We ran GFN1-xTB (tight binding) on wurtzite gallium monoarsenide and found that its bulk modulus is 56 GPa. In experiments on GaAs (cubic, F-43m), the bulk modulus is 75 GPa.

We ran PET-MAD-S 1.6+D3(BJ) (machine-learned potential) on TaSbO5 (space group Pm) and found that its bulk modulus is 196 GPa.

When CoNi2Cu (space group Cmmm) is calculated with EAM (force field), the bulk modulus is 168 GPa.

We ran PET-OMAD-S (machine-learned potential) on TaAg3 (space group Pm-3m) (lattice fixed to that of TaRu3) and found that its bulk modulus is 363 GPa.

We ran MS2 on zinc-blende GaSb (space group F-43m) and found that its bulk modulus is 55 GPa. As measured, it has a bulk modulus of 56.1 GPa (4-coordinated).

We ran DFT-PBE on hexagonal WO3 (space group P6/mmm) and found that its bulk modulus is 181 GPa. As measured, WO3 (P21/c) has a bulk modulus of 27 GPa.

When VNiSi (space group F-43m) is calculated with SevenNet-l3i5 (machine-learned potential), the bulk modulus is 265 GPa.

When beta-brass (CuZn) is calculated with PET-OMAD-S (machine-learned potential), the bulk modulus is 123 GPa. As measured, CuZn (Pm-3m) has a bulk modulus of 116.2 GPa (298 K, adiabatic).

We ran DFT-PBEsol on BaNbS3 (space group P63/mmc) and found that its bulk modulus is 56 GPa.

We ran SevenNet-l3i5 (machine-learned potential) on TaAs (space group I41md) and found that its bulk modulus is 189 GPa.

We ran Stillinger-Weber (force field) on wurtzite zinc monosulfide (space group P63mc) and found that its bulk modulus is 80 GPa. Measurements on it find a bulk modulus of 76.4 GPa (single crystal).

We ran DFT-PBEsol on wurtzite AlSb (space group P63mc) and found that its bulk modulus is 54 GPa. When AlSb (zincblende, F-43m) is measured, the bulk modulus is 58 GPa.

We ran DFT-r2SCAN on Mo (space group Im-3m) and found that its bulk modulus is 273 GPa. Experimentally, it has a bulk modulus of 261.2 GPa (bcc, polycrystal, 298 K).

When Ga5N4As (space group I-4m2) is calculated with GFN1-xTB (tight binding), the bulk modulus is 85 GPa.

When MgCoO2 (space group Ama2) is calculated with MACE-MPA-0 (machine-learned potential), the bulk modulus is 107 GPa.

When HgTe (mercury(II) telluride) (space group F-43m) is calculated with WC, the bulk modulus is 42 GPa. Experimentally, it has a bulk modulus of 43 GPa (zincblende).